According to HSE06, dimolybdenum nitride (Mo₂N) [R3̄m] has a near-Fermi-level density of states (DOS, window half-width ≈ 0.2 eV) of 0.389 states/eV per atom and a mean magnitude of the group velocity on the Fermi surface of 4.975 10⁵ m/s.

According to PBEsol, WC-type molybdenum mononitride [P6̄m2] (under +0.75% shear between [11̄00] and [112̄0]) has a near-Fermi-level density of states (DOS, window half-width ≈ 0.2 eV) of 0.531 states/eV per atom, a mean magnitude of the group velocity on the Fermi surface of 6.422 10⁵ m/s, an elastic strain energy of 0.403 meV per atom and a shear stress σs of 1.750 GPa.

At the r²SCAN+SOC level, Nb2Ru2CN [Pm] (on the lattice of Mo2Ru2CN) shows a near-Fermi-level density of states (DOS, window half-width ≈ 0.2 eV) of 0.639 states/eV per atom.

According to PBEsol, W₂AlC [P6₃/mmc] has a near-Fermi-level density of states (DOS, window half-width ≈ 0.2 eV) of 0.612 states/eV per atom.

According to rVV10, SnCdSe2 [Pmmn] has a near-Fermi-level density of states (DOS, window half-width ≈ 0.2 eV) of 0.029 states/eV per atom.

At the PBEsol level, Pt2Mo-type VNi2 [Immm] (-0.8% biaxial strain in the (010) plane) shows a near-Fermi-level density of states (DOS, window half-width ≈ 0.2 eV) of 0.835 states/eV per atom, a mean magnitude of the group velocity on the Fermi surface of 3.606 10⁵ m/s, an elastic strain energy of 1.024 meV per atom and a mean in-plane stress σ∥ (positive = tensile) of -1.875 GPa.

At the PBEsol level, Hf₂ZnN [P6₃/mmc] shows a near-Fermi-level density of states (DOS, window half-width ≈ 0.2 eV) of 0.393 states/eV per atom.

At the r2SCAN level, ScRuGa₅ [P4/mmm] shows a near-Fermi-level density of states (DOS, window half-width ≈ 0.2 eV) of 0.334 states/eV per atom.

At the rev-vdW-DF2 level, MgCd₂Sn [P4/mmm] shows a near-Fermi-level density of states (DOS, window half-width ≈ 0.2 eV) of 0.397 states/eV per atom.

According to rev-vdW-DF2, RhPdO₂ [R3̄m] has a near-Fermi-level density of states (DOS, window half-width ≈ 0.2 eV) of 0.173 states/eV per atom and a mean magnitude of the group velocity on the Fermi surface of 5.115 10⁵ m/s.

According to HSE06, TaPd₂ [Cmcm] (biaxial ε∥ = +1.6%, (001) plane) (remark: doubtful) has a near-Fermi-level density of states (DOS, window half-width ≈ 0.2 eV) of 0.321 states/eV per atom, an elastic strain energy of 10.84 meV per atom and a mean in-plane stress σ∥ (positive = tensile) of 6.691 GPa.

According to MS1, Sc₂NbZn [P4/mmm] has a near-Fermi-level density of states (DOS, window half-width ≈ 0.2 eV) of 0.836 states/eV per atom and a mean magnitude of the group velocity on the Fermi surface of 3.104 10⁵ m/s.

At the LDA+SOC level, BaPdAgZn [R3m] shows a near-Fermi-level density of states (DOS, window half-width ≈ 0.2 eV) of 0.425 states/eV per atom and a mean magnitude of the group velocity on the Fermi surface of 5.502 10⁵ m/s.

According to HSE06, Ba₂NiHg [R3m] has a near-Fermi-level density of states (DOS, window half-width ≈ 0.2 eV) of 0.665 states/eV per atom and a mean magnitude of the group velocity on the Fermi surface of 3.660 10⁵ m/s.

According to HSE06, SrNiAgZn [R3m] has a near-Fermi-level density of states (DOS, window half-width ≈ 0.2 eV) of 0.392 states/eV per atom and a mean magnitude of the group velocity on the Fermi surface of 7.019 10⁵ m/s.

According to r²SCAN+rVV10, Cu3Au-type PtNi₃ (biaxial ε∥ = +0.5%, (001) plane) has a near-Fermi-level density of states (DOS, window half-width ≈ 0.2 eV) of 1.219 states/eV per atom, a mean magnitude of the group velocity on the Fermi surface of 3.007 10⁵ m/s, a spin polarization ratio near the Fermi energy of -74.54 %, a maximum spin magnetic moment on a single atom of 0.879 μB, an elastic strain energy of 0.605 meV per atom and a mean in-plane stress σ∥ (positive = tensile) of 1.545 GPa.

At the r2SCAN level, Mg₄AuTl [I422] shows a near-Fermi-level density of states (DOS, window half-width ≈ 0.2 eV) of 0.319 states/eV per atom.

According to r²SCAN+SOC, Ru4PdSi5 [P4/mmm] has a near-Fermi-level density of states (DOS, window half-width ≈ 0.2 eV) of 0.182 states/eV per atom.

Experiment gives FePt3 (Pm-3m) an ordered moment of 3.3 μB (for Fe, neutron diffraction). At the r²SCAN+SOC level, L12 FePt₃ [Pm3̄m] (remark: not the ground state) shows a near-Fermi-level density of states (DOS, window half-width ≈ 0.2 eV) of 0.760 states/eV per atom, a maximum spin magnetic moment on a single atom of 3.497 μB and a maximum magnitude of the site-projected orbital moment of 0.073 μB.

According to WC, Sn₂SeTe [Pmmn] (keeping the Pb₂SeTe lattice) has a near-Fermi-level density of states (DOS, window half-width ≈ 0.2 eV) of 0.102 states/eV per atom.

According to r²SCAN+SOC, Ca₃Cd [Pm3̄m] has a near-Fermi-level density of states (DOS, window half-width ≈ 0.2 eV) of 1.069 states/eV per atom.

According to PBEsol, Zr₂MoIn [P4/mmm] has a near-Fermi-level density of states (DOS, window half-width ≈ 0.2 eV) of 0.624 states/eV per atom, a mean magnitude of the group velocity on the Fermi surface of 3.833 10⁵ m/s, a polycrystalline shear modulus in the Voigt-Reuss-Hill approximation of 47.11 GPa, a modulus of elasticity (Hill average) of 125.8 GPa, a C11 of 210.1 GPa and a C12 of 97.41 GPa.

At the PBEsol level, Er₃Sb₂Te [P3̄m1] shows a near-Fermi-level density of states (DOS, window half-width ≈ 0.2 eV) of 3.627 states/eV per atom, a spin polarization ratio near the Fermi energy of -95.51 % and a maximum spin magnetic moment on a single atom of 2.607 μB.

According to r2SCAN, CaZnGe [P6₃/mmc] has a near-Fermi-level density of states (DOS, window half-width ≈ 0.2 eV) of 0.189 states/eV per atom.

According to rVV10, LiSe₈ [P1̄] has a near-Fermi-level density of states (DOS, window half-width ≈ 0.2 eV) of 0.237 states/eV per atom, a polycrystalline shear modulus in the Voigt-Reuss-Hill approximation of 7.39 GPa, a modulus of elasticity (Hill average) of 19.73 GPa and a VRH Poisson's ratio of 0.334.

According to HSE12s, Ti₂FeIr₂PdAl₂ [P4̄m2] has a near-Fermi-level density of states (DOS, window half-width ≈ 0.2 eV) of 0.344 states/eV per atom, a spin polarization ratio near the Fermi energy of 21.72 % and a maximum spin magnetic moment on a single atom of 2.985 μB.

According to TASK, α-VIr has a near-Fermi-level density of states (DOS, window half-width ≈ 0.2 eV) of 0.438 states/eV per atom and a mean magnitude of the group velocity on the Fermi surface of 3.323 10⁵ m/s.

At the PBEsol level, RuAg [Pm3̄m] shows a near-Fermi-level density of states (DOS, window half-width ≈ 0.2 eV) of 1.446 states/eV per atom and a mean magnitude of the group velocity on the Fermi surface of 3.748 10⁵ m/s.

According to PBEsol, Zr₂As [P6̄2m] has a near-Fermi-level density of states (DOS, window half-width ≈ 0.2 eV) of 0.846 states/eV per atom.

According to PBEsol, VPt [P4/mmm] (+1% uniaxial strain along [001]) has a near-Fermi-level density of states (DOS, window half-width ≈ 0.2 eV) of 0.702 states/eV per atom, a mean magnitude of the group velocity on the Fermi surface of 4.588 10⁵ m/s, an elastic strain energy of 1.488 meV per atom and a stress along the uniaxial loading direction (positive for tension) of 3.697 GPa.

At the r2SCAN level, Cu₂Te₂S [C2/m] (keeping the Ag₂Te₂S lattice) (remark: doubtful: a control may not isolate what it is meant to, or may not be quite as described) shows a near-Fermi-level density of states (DOS, window half-width ≈ 0.2 eV) of 0.553 states/eV per atom.

According to LDA, TiNb₃ [Fm3̄m] (keeping the TiW₃ lattice) has a near-Fermi-level density of states (DOS, window half-width ≈ 0.2 eV) of 1.579 states/eV per atom and a mean magnitude of the group velocity on the Fermi surface of 4.575 10⁵ m/s.